First-principles data

Compound; Symmetry; Theory; Remark; Result; experimental value
BiAg₃Se₄; P4̄3m; HSE06; -; "Hill-averaged Poisson ratio 0.381; speed of sound (longitudinal, polycrystalline) 3.076 km s⁻¹; transverse acoustic velocity v_T in polycrystalline form 1.347 km s⁻¹; Debye temperature from elastic wave velocities 148.1 K"; -
Ag₃Al₃Ti₂; Pm; PBEsol; -; "Hill-averaged Poisson ratio 0.328; speed of sound (longitudinal, polycrystalline) 5.280 km s⁻¹; transverse acoustic velocity v_T in polycrystalline form 2.672 km s⁻¹; Debye temperature from elastic wave velocities 352.9 K"; -
RuCs₂Br₅Cl; I4mm; PBEsol; -; "Hill-averaged Poisson ratio 0.277; speed of sound (longitudinal, polycrystalline) 2.083 km s⁻¹; transverse acoustic velocity v_T in polycrystalline form 1.157 km s⁻¹; Debye temperature from elastic wave velocities 120.9 K"; -
RuMnNb₂; Fm3̄m; PBEsol; -; "Hill-averaged Poisson ratio 0.374; speed of sound (longitudinal, polycrystalline) 5.932 km s⁻¹; transverse acoustic velocity v_T in polycrystalline form 2.663 km s⁻¹; Debye temperature from elastic wave velocities 365.0 K"; -
antiperovskite InSc₃C; Pm3̄m; PET-OMAD-S (machine-learned potential); -; "Hill-averaged Poisson ratio 0.182; speed of sound (longitudinal, polycrystalline) 6.586 km s⁻¹; transverse acoustic velocity v_T in polycrystalline form 4.108 km s⁻¹; Debye temperature from elastic wave velocities 511.8 K"; -
RhIrW₂; Pmm2; PBEsol; -; "Hill-averaged Poisson ratio 0.272; speed of sound (longitudinal, polycrystalline) 5.575 km s⁻¹; transverse acoustic velocity v_T in polycrystalline form 3.120 km s⁻¹; Debye temperature from elastic wave velocities 423.2 K"; -
CuWNbTi; Pmmm; PBEsol; -; "Hill-averaged Poisson ratio 0.337; speed of sound (longitudinal, polycrystalline) 5.218 km s⁻¹; transverse acoustic velocity v_T in polycrystalline form 2.585 km s⁻¹; Debye temperature from elastic wave velocities 348.6 K"; -
ScLaF₆; Fm3̄m; PBEsol; -; Hill-averaged Poisson ratio 0.339; -
Zn₃MnSe₄; P4̄3m; MACE-MPA-0 (machine-learned potential); -; "Hill-averaged Poisson ratio 0.239; speed of sound (longitudinal, polycrystalline) 3.240 km s⁻¹; transverse acoustic velocity v_T in polycrystalline form 1.898 km s⁻¹; Debye temperature from elastic wave velocities 213.7 K"; -
TaW₃; Pm3̄n; PBEsol; -; "Hill-averaged Poisson ratio 0.336; speed of sound (longitudinal, polycrystalline) 4.803 km s⁻¹; transverse acoustic velocity v_T in polycrystalline form 2.385 km s⁻¹; Debye temperature from elastic wave velocities 313.2 K"; -
ordered Ta₀.₅Nb₀.₅W; F4̄3m; LDA; -; "Hill-averaged Poisson ratio 0.349; speed of sound (longitudinal, polycrystalline) 4.848 km s⁻¹; transverse acoustic velocity v_T in polycrystalline form 2.335 km s⁻¹; Debye temperature from elastic wave velocities 309.7 K"; -
ZnCu₄Sc; F4̄3m; PBEsol; -; "Hill-averaged Poisson ratio 0.310; speed of sound (longitudinal, polycrystalline) 5.271 km s⁻¹; transverse acoustic velocity v_T in polycrystalline form 2.764 km s⁻¹; Debye temperature from elastic wave velocities 388.5 K"; -
Fr2RbBiF6; Fm-3m; HSE12; -; Hill-averaged Poisson ratio 0.331; -
GaF₃; R3̄c; PBEsol; doubtful; Hill-averaged Poisson ratio 0.074; -
HfZrGa2; Amm2; PBEsol; -; "Hill-averaged Poisson ratio 0.257; speed of sound (longitudinal, polycrystalline) 4.979 km s⁻¹; transverse acoustic velocity v_T in polycrystalline form 2.848 km s⁻¹; Debye temperature from elastic wave velocities 356.6 K"; -
CuPtYLa; Amm2; PBEsol; -; "Hill-averaged Poisson ratio 0.370; speed of sound (longitudinal, polycrystalline) 3.545 km s⁻¹; transverse acoustic velocity v_T in polycrystalline form 1.609 km s⁻¹; Debye temperature from elastic wave velocities 190.8 K"; -
TiMo2Ru; Immm; PBEsol; -; "Hill-averaged Poisson ratio 0.300; speed of sound (longitudinal, polycrystalline) 6.507 km s⁻¹; transverse acoustic velocity v_T in polycrystalline form 3.478 km s⁻¹; Debye temperature from elastic wave velocities 471.3 K"; -
Rh₂Mg; Fd3̄m; PBEsol; -; "Hill-averaged Poisson ratio 0.329; speed of sound (longitudinal, polycrystalline) 5.603 km s⁻¹; transverse acoustic velocity v_T in polycrystalline form 2.832 km s⁻¹; Debye temperature from elastic wave velocities 378.0 K"; -
Hf₃GeO₈; P4̄3m; r2SCAN; -; "Hill-averaged Poisson ratio 0.321; speed of sound (longitudinal, polycrystalline) 6.379 km s⁻¹; transverse acoustic velocity v_T in polycrystalline form 3.277 km s⁻¹; Debye temperature from elastic wave velocities 498.5 K"; -
ScY₃O; Pm3̄m; r2SCAN; -; Hill-averaged Poisson ratio 0.354; -
LiCsSO₄; F4̄3m; PBEsol; -; "Hill-averaged Poisson ratio 0.294; speed of sound (longitudinal, polycrystalline) 4.512 km s⁻¹; transverse acoustic velocity v_T in polycrystalline form 2.438 km s⁻¹; Debye temperature from elastic wave velocities 316.1 K"; -
AlWNb₆; Pm3̄; PBEsol; -; "Hill-averaged Poisson ratio 0.326; speed of sound (longitudinal, polycrystalline) 5.616 km s⁻¹; transverse acoustic velocity v_T in polycrystalline form 2.854 km s⁻¹; Debye temperature from elastic wave velocities 369.5 K"; -
CuAu₂Pt; Cmmm; PBEsol; -; "Hill-averaged Poisson ratio 0.391; speed of sound (longitudinal, polycrystalline) 3.834 km s⁻¹; transverse acoustic velocity v_T in polycrystalline form 1.624 km s⁻¹; Debye temperature from elastic wave velocities 220.5 K"; -
A15 Ta; -; r2SCAN; -; "Hill-averaged Poisson ratio 0.349; speed of sound (longitudinal, polycrystalline) 4.292 km s⁻¹; transverse acoustic velocity v_T in polycrystalline form 2.067 km s⁻¹; Debye temperature from elastic wave velocities 261.4 K"; "Ta (Im-3m): longitudinal speed of sound 4.16 km/s (polycrystal), transverse speed of sound 2.09 km/s (polycrystal), Debye temperature 231 K (calorimetric, low-temperature limit, normal state); Ta (bcc, Im-3m): Poisson's ratio 0.342"